Calculated properties

delta-HAlO2 (Pmn2_1) was studied in PBEsol, where its average volume per atom equals 7.0 A^3/atom. Experimentally, it has a volume of 7.05 Å³/atom (diffraction).
ZrSi (Cmcm) was studied in LDA, where its average volume per atom equals 19.7 A^3/atom. Experiment gives it a volume of 17.49 Å³/atom (diffraction).